First-principles data

formula, space group, system, method, remark, calculated direct band gap [eV], lab value
LaCuS2, Pmma, -, MS0, -, 0.687, -
O2 Pb1, I4/m, -, DSH+SOC, -, 2.432, -
Ba2 Cd1 O6 Te1, R-3, +3.6% biaxial strain parallel to (0001), LDA (VWN), -, 1.039, "unstrained Ba2 Cd1 O6 Te1 (I4/m): band gap 3.3 eV (powder, diffuse reflectance)"
Cs3 Nb1 O9 Ta2, Cmmm, -, r²SCANh, -, 2.726, -
Al1 Hg2 Li1 Se4, I-4, -, LDA, -, 0.965, -
Al2 As1 Sb1, P3m1, under 0.5 GPa pressure, PBEsol, -, 0.329, -
CuMg2AlS4, I-4, -, r2SCAN, -, 2.656, -
S5 Se1 Zr3, R3, -, DD-RSH-CAM, -, 2.294, -
Br6 Hg1 In1 Rb1, P312, -, DD-PBE0, -, 4.505, -
Hg1 Mg3 Te4, P-43m, under 2 GPa pressure, WC, -, 1.206, -
Ba1 Cd2 Cs2 Se4, C2/m, -, WC, -, 1.409, -
Al1 Lu1 O6 Y2, P3m1, -, r2SCAN, -, 3.921, -
Ga1 In1 Te2, P3m1, -, HISS, -, 1.214, -
zinc blende MgTe, -, "ε = -3.6% along [001], all other strain components zero", LDA, -, 2.498, "unstrained MgTe (zincblende, F-43m): band gap 3.4 eV (direct, low temperature)"
Al2 Ga3 Sb5, Imm2, -, DD-RSH-CAM, -, 1.249, "Al0.4Ga0.6Sb (alloy, F-43m): band gap 1.16 eV (300 K, cast ingot, p-type 8.6e17 to 2.8e18 cm-3, optical)"
Br6 Ca1 La1 Na1, P3, -, GAM, doubtful, 1.895, -